MgZn2S3 in Cmc2_1
functional: QSGW with the vertex
vertex-corrected QSGW band gap: 4.69 eV
minimum direct band gap from QSGW with vertex corrections: 4.69 eV

ZnAlPS in R3m
functional: QSGW with the vertex
vertex-corrected QSGW band gap: 3.45 eV
minimum direct band gap from QSGW with vertex corrections: 3.50 eV

Cd2ZnS3 in Imm2
functional: QSGW with the vertex
vertex-corrected QSGW band gap: 2.88 eV
minimum direct band gap from QSGW with vertex corrections: 2.88 eV

KAlTe2 in I4/mcm
functional: QSGW with the vertex
vertex-corrected QSGW band gap: 3.12 eV
minimum direct band gap from QSGW with vertex corrections: 3.22 eV

Mg4ZnO5 in C2/m
functional: QSGW with the vertex
vertex-corrected QSGW band gap: 7.39 eV
minimum direct band gap from QSGW with vertex corrections: 7.90 eV

Hg3ZnTe4 in I-42m
functional: QSGW with the vertex
vertex-corrected QSGW band gap: 0.59 eV
minimum direct band gap from QSGW with vertex corrections: 0.59 eV

Hg2CdZnS4 in I-42m
functional: QSGW with the vertex
vertex-corrected QSGW band gap: 1.70 eV
minimum direct band gap from QSGW with vertex corrections: 1.70 eV

chalcopyrite CaGeN2
functional: QSGW with the vertex
vertex-corrected QSGW band gap: 4.75 eV
minimum direct band gap from QSGW with vertex corrections: 4.75 eV

W3TeO12 in P1
functional: QSGW with the vertex
vertex-corrected QSGW band gap: 4.20 eV

NaZnAs in P4/nmm
functional: QSGW with the vertex
vertex-corrected QSGW band gap: 1.60 eV
minimum direct band gap from QSGW with vertex corrections: 1.60 eV

chalcopyrite ZnSnSb2
functional: QSGW with the vertex
vertex-corrected QSGW band gap: 0.48 eV
minimum direct band gap from QSGW with vertex corrections: 0.48 eV
measured: band gap = 0.4 eV (chalcopyrite, 298 K)

monoclinic ZrO2 in P2_1/c
functional: QSGW with the vertex
vertex-corrected QSGW band gap: 6.26 eV
minimum direct band gap from QSGW with vertex corrections: 6.30 eV
measured: band gap = 5.5 eV, smallest direct gap = 5.3 eV (monoclinic, electron energy loss spectroscopy)